Calculated properties

Task: estimate the a learned potential, harmonic, on a structure that the potential relaxed and DFT didn't result for Hf16Nb17Ge15 (Cm).
Answer: minimum optical mode frequency at Γ from a machine-learning force field (MLFF, imaginary modes negative) 27 cm-1, MLIP highest zone-center phonon frequency without the non-analytical correction 299 cm-1, minimum phonon frequency over cell-doubling q-points with a machine-learned interatomic potential (negative values denote imaginary frequencies) 30 cm-1, imaginary soft-mode frequency from an ML potential (most negative value, 0 if none) 0 cm-1, MLIP maximum phonon frequency 299 cm-1 and average vibrational frequency calculated with a machine-learned force field 171 cm-1

Q: What does HSE give for PtSO4 (Pccm)?
A: The calculated minimum direct band gap is 3.14 eV.

Task: estimate the r²SCAN result for CaCd(AsO4)(OH) (P2_12_12_1).
Answer: atomic volume 12.4 A^3/atom

Q: What does r²SCAN give for TaW3 (Immm)?
A: The elongation of the equilibrium morphology is 1, the flatness of the equilibrium crystal shape is 1.01, the surface area fraction of the dominant form on the equilibrium crystal shape is 40 %, the Wulff-averaged surface energy is 3.51 J m-2, the formation energy of a 5-nanometer particle is 0.357 eV per atom and the ECS sphericity is 0.96.

Experiment gives Ir3Si4 (Pnma) a density of 11.36 g/cm³ (Rh3Si4 type, powder, X-ray density).
Task: estimate the r²SCAN result for Ir3Si4 (Pnma).
Answer: ρ 11.20 g/cc, energy relative to competing phases 237 meV per atom, energy of cohesion 6.19 eV per atom and density of states at the Fermi energy 0.27 per eV per atom

Q: What does r²SCAN give for WMo4Si3 (I4/mcm)?
A: The atomic volume is 14.3 A^3/atom.

Task: estimate the HSE result for Ca3Cu12SnO16 (C2/m).
Answer: calculated electronic band gap 1.03 eV

Q: What does r²SCAN give for Na2Si6O13 (P21)?
A: The atomic volume is 14.1 A^3/atom.

Q: What does r²SCAN give for the Zr2MoSi2 (211) surface (P4/mbm)?
A: The surface formation energy is 2.17 J m-2.

Task: estimate the HSE result for AgCuSiS3 (Cc).
Answer: calculated minimum direct band gap 2.29 eV, calculated band gap including spin-orbit coupling 2.28 eV, ρ 4.18 g/cc and energy relative to competing phases 16 meV per atom

Q: What does r²SCAN give for the MgZn2Be3S6 (010) surface (Pna2_1)?
A: The surface formation energy is 0.53 J m-2.

Q: What does r2SCAN+rVV10 give for TlSe-type TlInTe2?
A: The ρ is 7.27 g/cc, the energy relative to competing phases is -82 meV per atom and the energy of cohesion is 2.98 eV per atom.

Task: estimate the HSE result for Ca2(O2)(OH)2 (R-3m).
Answer: calculated minimum direct band gap 4.92 eV

Task: estimate the r²SCAN result for Rb4Nb19O49 (Immm) (remark: the magnetic order is undecided).
Answer: net magnetic moment μ 0.01 Bohr magnetons per atom

Q: What does r2SCAN+rVV10 give for SrAg2GeSe4 (I222)?
A: The bulk modulus B is 45 GPa.

Q: What does HSE give for CsTbS2 (P63/mmc) (remark: 4f levels left out)?
A: The calculated electronic band gap is 3.06 eV.

Task: estimate the r2SCAN+rVV10 result for Hg5Cd12GeSe6S12 (P1).
Answer: modulus of rigidity 15 GPa and E 40 GPa

Q: What does r²SCAN give for ordered RhIn0.5Ga0.5 (P4/mmm)?
A: The atomic volume is 15.0 A^3/atom.

Task: estimate the r²SCAN result for Ir2Nb9N8 (R3m).
Answer: formation enthalpy -1.12 eV per atom

As measured, LiCa2Si3 (Pnnm) has a volume of 21.59 Å³/atom (diffraction).
Task: estimate the r²SCAN result for LiCa2Si3 (Fmmm).
Answer: atomic volume 21.2 A^3/atom

Q: What does r2SCAN+U give for Mg4W3O12(O2) (C2/c)?
A: The bulk modulus B is 126 GPa.

In experiments on Zn2SiO4 (R-3), the volume is 12.46 Å³/atom (diffraction).
Task: estimate the r²SCAN result for cubic spinel Zn2SiO4.
Answer: atomic volume 9.6 A^3/atom

Task: estimate the r²SCAN result for the (010) surface of Ba2BiO2(PO4) (Cmc2_1).
Answer: surface formation energy 0.51 J m-2

Task: estimate the r2SCAN+rVV10 result for Ca4LaAsSe4 (I4/m).
Answer: atomic volume 26.7 A^3/atom

Task: estimate the r2SCAN+rVV10 result for FrNb3O6 (R-3).
Answer: formation enthalpy -2.61 eV per atom

Q: What does HSE give for LaYCu2O2Se2 (Pmma)?
A: The formation enthalpy is -2.18 eV per atom.

Q: What does r²SCAN give for Zr6SiSb2 (P-6)?
A: The modulus of rigidity is 57 GPa and the E is 148 GPa.

Q: What does r²SCAN give for Ta2NbC3 (Cmcm)?
A: The net magnetic moment μ is 0.00 Bohr magnetons per atom.

Task: estimate the r2SCAN+rVV10 result for SrCa2Sn2O7 (Cmc21).
Answer: net magnetic moment μ 0.00 Bohr magnetons per atom

Q: What does r²SCAN give for the V48Ga15BC15O (100) surface (P1)?
A: The surface formation energy is 2.65 J m-2.

Task: estimate the r2SCAN, against HSE06's band edges result for a hydrogen interstitial in Mg31Zn8RuO40 (P4/mmm).
Answer: defect donor level below the conduction band edge 1.14 eV, ionization energy of the deepest defect level, measured from the nearer band edge 1.14 eV, defect acceptor level above the valence band edge 1.94 eV and defect formation energy of interstitial hydrogen in the +1 charge state for EF at the top of the valence band 1.84 eV

Q: What does r²SCAN give for BaZr4Tc3As (P4/nmm)?
A: The atomic volume is 23.9 A^3/atom.